Computed values

With r2SCAN on r2SCAN+rVV10 geometries, we obtain for an Al_Hf–V_O pair at the 180° domain wall lying in the (100) plane of the polar o-phase (Pca2₁) of HfO2 (tetragonal distortion in phase across the boundary, polar layers not offset, net charge +1, pair at nonpolar parent coordinates (0, 0, 0) and (0.25, -0.25, 0.25), O site of coordination number 3, 51 Å² of boundary per pair) (remark: not checked against measurements; the wall slides freely from some places; the fixed cell favours places midway through a step; uncorrected for its images' field, which can attract the wall) an energy of attraction between the defect and the domain wall (negative if they repel) of 0.218 eV.
With transition-state theory on rev-vdW-DF2//r2SCAN+rVV10, we obtain for the reaction HfCp2Cl2 → C10H9Cl2Hf* + H* (by C-H scission; HfCp2Cl2 = dichlorobis(cyclopentadienyl)hafnium) on bare Ru(0001) (1.01 nm² cell, gas at 10 Pa) (remark: this method missed its lab check on sticking probabilities; a higher saddle may lie on the way; a lower path may exist; other bonds change too; with estimated vibrations) a log10(k_−1/s⁻¹) for the reverse step at 250 °C of 8.5 and a log10 of the reactive uptake coefficient at 250 °C of 0.0.
Calculations on an In atom (bonded to 6 O; to 5 O without the defect; 2.64 Å from the defect) at interstitial H (charge -1; as a hydroxyl; nearest metals Zn at 2.5 Å, Zn at 2.5 Å, Zn at 2.6 Å, In at 2.6 Å and In at 2.6 Å) in amorphous indium zinc oxide with an atomic In:Zn ratio of 1:1 with r2SCAN (remark: such values missed their lab check, which had only other elements; a learned potential made the glass; metals trap two of the electrons, and in HSE06 such forms are almost never as stable as charge +1; the sign means little, as η is near 1) yield a ¹¹⁵In quadrupolar coupling constant C_Q of 82 MHz and an electric field gradient asymmetry parameter of 0.90.
Calculations on an unsupported 0.71-nm-thick nanosheet with (111) faces, made of Al3Sc (Pm-3m) (3-atomic-layer slab, ordered Cl adsorption on the top side at a coverage of 3.5 × 10¹⁴ atoms/cm², conduction along [1-21] at 300 K) with r2SCAN (remark: not checked against measurements; for the clean film: very sensitive to the Fermi level) yield a fraction of the adsorbate-free film's ballistic conductance along the same lattice direction of 0.954.
Calculations on gaseous pyrrole with PBE0-D3(BJ)//ωB97X-D3(BJ) yield a vertical ionization energy of 8.26 eV and an adiabatic ionization potential of 8.04 eV.
Calculations on the band of the Si-O stretch of OH bonded to Si (mixed with the motion of the slab's own bonds; the higher in wavenumber of 2 such; one mode per cell) at the reacting site after the step O-SiH3* + H2O → O-SiH2(OH)* + H2 (earlier: SiH3(NiPr2) binds at O-H and loses NiPr2 as HNiPr2) on (101) surface of α-cristobalite SiO2 with 4.9 Q³ silanols/nm² (computational cell 1.6 nm² in area) with PBEsol (remark: not checked against measurements; the product may have lower forms; rough, from few k-points) yield an in-plane IR intensity per cell (x + y) of 82 km/mol.
Calculations on a Si dangling bond (backed by one Ge, one O and one Si) near the interface of HfO2/SiO2 on Si0.5Ge0.5(001) strained to Si (0.6 Å beneath interface 1 in Si0.5Ge0.5, upper (001) Si0.5Ge0.5–SiO2 interface) with HSE06 (remark: one site in one model; this method failed its lab check on Si and SiC) yield an effective correlation energy U_eff at charge state 0 of 0.84 eV.
With HSE06 ΔSCF on r2SCAN+rVV10 geometries, we obtain for an N atom (bonded to 2 H and C, and to Zn of the surface; donating 2 H bonds to O) of intact adsorbed aniline on (0001) face of wurtzite-structure ZnO after hydroxylation, carrying 5.6 OH bridges per nm² (at a coverage of 0.92/nm²) (remark: the slab has an unscreened polarization field; the slab's own field lowers the top's lines by roughly 0.2 eV against the substrate's; a bond of the surface opens) a binding energy Eb of the nitrogen 1s level with respect to the vacuum level of the surface without adsorbates (calibrated to one measured line) of 403.16 eV.
With transition-state theory on HSE06-D3(BJ)//r2SCAN+rVV10, we obtain for the reaction O-H* + Ru(acac)3 → O-Ru(acac)2* + Hacac (Ru(acac)3 = tris(acetylacetonato)ruthenium) on β-Si3N4(0001) surface terminated with 6.0 OH nm⁻² and 6.0 NH nm⁻² (1.50 nm² surface unit cell, gas-phase pressure of 10 Pa) (remark: not checked against measurements; a lower, reacted state exists; the slab has a lower form) an Arrhenius desorption energy E_des of the gaseous product, T = 250 °C of 1.18 eV and a base-10 logarithm of the product desorption rate constant in s⁻¹ at 250 °C of 7.8.
Calculations on an In atom (bonded to 5 O; 2.72 Å from the defect) at interstitial H (charge -1; as a hydroxyl; nearest metals Ga at 2.5 Å, Ga at 2.6 Å, Zn at 2.6 Å, In at 2.7 Å and Ga at 2.8 Å) in amorphous InGaZnO4 generated with a cooling rate of 270 K/ps with LAK on r2SCAN geometries (remark: such values missed their lab check, which had only other elements; a learned potential made the glass; it may ionize in a larger cell; metals trap two of the electrons, and in HSE06 such forms are almost never as stable as charge +1; includes a lasting rearrangement of the glass) yield a ¹¹⁵In quadrupolar coupling constant C_Q of -176 MHz.
Calculations on the CH2CCH + O → CHCCH + OH reaction with all species adsorbed on Mo(110) with optB88-vdW//rev-vdW-DF2 (remark: not checked against measurements) yield a ΔEr (each adsorbed species calculated separately) of 0.87 eV.
With rev-vdW-DF2, we obtain for the cyclo-C(CH2CH3)(SiI3)CHCHCHCH adsorption structure on NiSi(111) with Ni/Si surface termination a shortest adsorbate-to-substrate C–Si bond distance of 1.90 Å, a shortest adsorbate-to-substrate C–Ni bond distance of 2.15 Å, a longest C–C bond in the adsorbed species of 1.55 Å, an internal C-Si bond length of the adsorbate of 2.00 Å and a longest Si-I bond length in the adsorbate of 2.50 Å.
With RPBE on r2SCAN geometries, we obtain for an extra Ti atom in amorphous Ru37Ta37N26 (relaxed from the largest voids, mean over sites) (remark: not checked against measurements; a learned potential made the glass) a solution energy relative to bulk Ti of -0.71 eV.
Calculations on an In atom (bonded to 4 O; 3.51 Å from the defect) at an O vacancy (charge 0; the missing O was bonded to 4 In; nearest metals In at 1.7 Å, In at 1.9 Å, In at 2.4 Å, In at 2.7 Å and In at 3.5 Å) in a-In–Ga–Zn–O with cation ratio In:Ga:Zn = 4:1:1 with r2SCAN (remark: not checked against measurements; a learned potential made the glass; with the core hole its sign may differ) yield an In 1s XPS binding energy shift (initial-state approximation) referenced to the mean of all In sites in the defect-free film of -0.12 eV and an initial-state ΔBE(In 1s) vs. the same atom without the defect of 0.15 eV.
With scalar-relativistic r2SCAN, we obtain for an isolated pair of neutral Kr and Lu atoms (lowest electronic state found) a relative energy E_rel of the second-lowest vs. the lowest electronic configuration found at 0.4 Å of 0.90 eV, a relative energy E_rel of the second-lowest vs. the lowest electronic configuration found at 0.45 Å of 0.31 eV, a relative energy E_rel of the second-lowest vs. the lowest electronic configuration found at 0.5 Å of 0.15 eV, a relative energy E_rel of the second-lowest vs. the lowest electronic configuration found at 0.9 Å of 0.65 eV, a relative energy E_rel of the second-lowest vs. the lowest electronic configuration found at 1 Å of 0.56 eV and a relative energy E_rel of the second-lowest vs. the lowest electronic configuration found at 1.1 Å of 0.13 eV.
With PBEsol, we obtain for N at the coincidence interface of Rh(111) with TiN(001) (one solute atom per 1.00 nm², matched at 16:11 surface cells, rotated by 4.3°, TiN strained by 2.4% and -0.8%) (remark: the same calculation in r2SCAN missed its lab check; an idealized interface, with no sites tried inside the TiN) a Rice-Wang embrittlement energy per solute atom, signed negative for embrittlers and positive for cohesion enhancers, solute ending up on the TiN fracture surface of 0.17 eV.
With PBEsol ΔSCF on r2SCAN+rVV10 geometries, we obtain for a surface In atom (bonded to 5 O, and to O of the adsorbate; 1.3 Å below the adsorbate-free surface's top heavy atom; one of 2 alike) beside reacted MoO2Cl2 (split into ClMoO2 (on In and O) and Cl (on In)) on (111)-oriented bixbyite In2O3 with a bare surface (at a coverage of 0.56/nm²) (remark: its lab check passed, but had no case like this; its calibration, in a metal, may not carry over; other products may be lower) a binding energy Eb of the indium 3d5/2 level with respect to the vacuum level of the surface without adsorbates (calibrated to one measured line) of 449.42 eV.
Calculations on gaseous SiF(SH) (name: fluoro(sulfanyl)silicon) with ωB97X-D3(BJ) yield an energy of zero-point vibrations of 0.340 eV.
With LC-ωPBE-D3(BJ)/SMD//B3LYP-D4 with no outer waters, we obtain for the aqueous conversion of [Zn(CH3S)(H2O)4]⁺ (distorted trigonal bipyramidal, singlet, ligand bound by 1 thiol S) to [Zn(CH3S)(H2O)3]⁺ (tetrahedral, singlet, ligand bound by 1 thiol S) (balanced by liquid water; ligand, in any protonation state: methanethiolate) (remark: not checked against measurements) a ΔG° at 25 °C of -9.9 kJ/mol.
Calculations on interstitial C in a bcc W Σ27 (1 -4 1)/(-11 -4 5) asymmetric GB with 35.4° misorientation (ML-potential energy ranking 2 of 77 (1 = lowest energy), solute loading 0.78 atoms per nm²) with RPBE (remark: not checked against measurements) yield an impurity segregation energy from the most stable site in the tungsten bulk (negative if the impurity is bound) of -2.26 eV.
With binary-encounter-Bethe (BEB) theory on Hartree-Fock orbitals with an ωB97M-V threshold, we obtain for gaseous B(OiPr)2 (name: diisopropoxoboron) (remark: not checked against measurements) a total ionisation cross section σ_ion for 50 eV electrons of 18.2 Å², a total ionisation cross section σ_ion for 70 eV electrons of 19.8 Å², a total ionisation cross section σ_ion for 100 eV electrons of 19.6 Å², a total ionisation cross section σ_ion for 200 eV electrons of 15.9 Å², a total ionisation cross section σ_ion for 500 eV electrons of 9.52 Å² and a total ionisation cross section σ_ion for 1000 eV electrons of 5.81 Å².
Calculations on the (301) surface of NiAl (Pm-3m) (unreconstructed, vicinal to Al-ended (100), second lowest-energy edge termination in PBEsol at midway chemical potentials, whose least coordinated atom is Al with 6 neighbours, with 0.5 more Al atoms per period than the crystal and its terraces would have) with RPBE on rescaled PBEsol geometries (remark: not checked against measurements) yield an electron work function of 4.11 eV. In the lab, NiAl (CsCl structure (B2), Pm-3m) shows a work function of 4.81 eV ((110) face, photoemission low-energy cutoff).
Calculations on an O vacancy with added N near the interface of orthorhombic Hf0.5Zr0.5O2(100) on amorphous SiO2 (orthorhombic Hf0.5Zr0.5O2 side, distance to interface 1 = 0.3 Å) with HSE06 (remark: one site in one model; a metastable level; this method missed its lab check) yield a trap energy above the o-Hf0.5Zr0.5O2 valence band maximum, 0/-1 transition of 2.13 eV.
Calculations on In-doped wurtzite Al0.75Sc0.25N with In on 2.08% of cation sites (no applied stress, one SQS realization with cell contents Al35Sc12InN48, uniformly poled (one domain)) with LDA (remark: the same calculation in r2SCAN+rVV10 missed its lab check) yield a d33 piezoelectric coefficient of 17.7 pm/V, a d31 piezoelectric coefficient of -6.6 pm/V, a d15 piezoelectric coefficient of -3.1 pm/V and a film piezoelectric modulus d33,f under substrate clamping, along c of 10.10 pm/V.
With r2SCAN + defect scattering theory, we obtain for Ti_{Si} in TiSi2 (Cmcm) (4c Si position, closest atom Si at 2.38 Å) (remark: not checked against measurements) a Tr(Δρ0)/(3c) (c → 0) of 38.6 μΩ cm per at.%, a dilute-limit defect resistivity per at.% for current along a of 26.5 μΩ cm per at.%, a b-axis residual resistivity per atomic percent in the dilute limit of 67.1 μΩ cm per at.% and a Δρ0,c per at.% in the dilute limit of 22.3 μΩ cm per at.%.
With PBE0-D3(BJ)/SMD//B3LYP-D4 with no outer waters, we obtain for the aqueous conversion of [In(C6H5O2)(H2O)5]²⁺ (octahedral, singlet, ligand bound by 1 phenolic O, protonated at phenolic O) to [In(C6H5O2)(H2O)6]²⁺ (pentagonal bipyramidal, singlet, ligand bound by 1 phenolic O, protonated at phenolic O) (balanced by liquid water; ligand, in any protonation state: catecholate) (remark: not checked against measurements) a ΔG° at 25 °C of 25.3 kJ/mol.
With r2SCAN-D4//ωB97X-D3(BJ), we obtain for the reaction V(NH2)2(g) + e⁻ → V(NH2)(g) + NH2⁻(g) (remark: not checked against measurements) an Eth (thermochemical, 0 K) of 3.09 eV.
With r2SCAN, we obtain for an O atom (bonded to 2 In and 2 Zn; 2.86 Å from the defect) at interstitial H (charge +1; as a hydroxyl; nearest metals In at 2.5 Å, Ga at 2.7 Å, In at 2.7 Å, In at 2.9 Å and Ga at 2.9 Å) in amorphous In-Ga-Zn oxide (In:Ga:Zn = 2:1:2) (remark: such values missed their lab check; a learned potential made the glass) a ¹⁷O quadrupole coupling C_Q (eQV_zz/h) of -2.72 MHz and an electric field gradient asymmetry parameter of 0.84.
With r2SCAN+rVV10, we obtain for the reaction Si-C + H2 → Si-H + H-C of one molecule with one Si-C bond in amorphous organosilica (SiCOH) with a quarter of its siloxane linkages replaced by Si-CH2-Si (represented by Si32C16O48H32) (one representative site, d(Si–C) = 1.87 Å, attacked Si bound to 1 O + 3 C, leaving C to 2 H + 2 Si, ∠Si–C–X = 109°, 110°, 116°) (remark: this method missed its lab check on reaction energies; the glass is a bond-switching model) a reaction free energy ΔG (T = 25 °C, p = 1 bar for each gas) of 0.91 eV, a reaction free energy ΔG (T = 400 °C, p = 1 bar for each gas) of 1.36 eV and a reaction free energy ΔG (T = 900 °C, p = 1 bar for each gas) of 1.96 eV.
Calculations on the protonolysis reaction RhH(CO)4(g) + CH3OH(g) → Rh(CH3O)(CO)4(g) + H2(g) with ωB97M-V//ωB97X-D3(BJ) (remark: this method missed its lab check on transition metals' reaction enthalpies) yield a 298 K reaction enthalpy of 101.5 kJ/mol, a reaction free energy ΔG at 100 °C and 1 bar of 113.4 kJ/mol, a reaction free energy ΔG at 200 °C and 1 bar of 116.8 kJ/mol, a reaction free energy ΔG at 300 °C and 1 bar of 119.8 kJ/mol and a reaction free energy ΔG at 400 °C and 1 bar of 122.6 kJ/mol.
Calculations on gaseous BMe(NMe2)⁻ (singlet, anion of: (dimethylamido)(methyl)boron) with ωB97X-D3(BJ) (remark: more diffuse functions might bind the anion more; the ion is at best metastable) yield a B–C interatomic distance (central atom to ligand) of 1.619 Å, a boron–nitrogen distance of 1.438 Å and a C–B–N angle of 113 °.
Calculations on the elementary step CpH* → (Cp)* + H* over Rh(111) with harmonic transition-state theory on r2SCAN+rVV10//rev-vdW-DF2 (remark: the same calculation in rev-vdW-DF2 missed its lab check on barriers; the slab's lower magnetic state isn't used) yield a log₁₀ of the forward rate constant kf (s⁻¹) at 200 °C of 11.7, a log₁₀ of the forward rate constant kf (s⁻¹) at 300 °C of 12.0, a log₁₀ of the forward rate constant kf (s⁻¹) at 400 °C of 12.2, a 300 °C reverse rate constant per site at unit coverages, log10(k/s⁻¹) of 4.6 and a log10 of the reactive sticking probability at 300 °C of 0.0.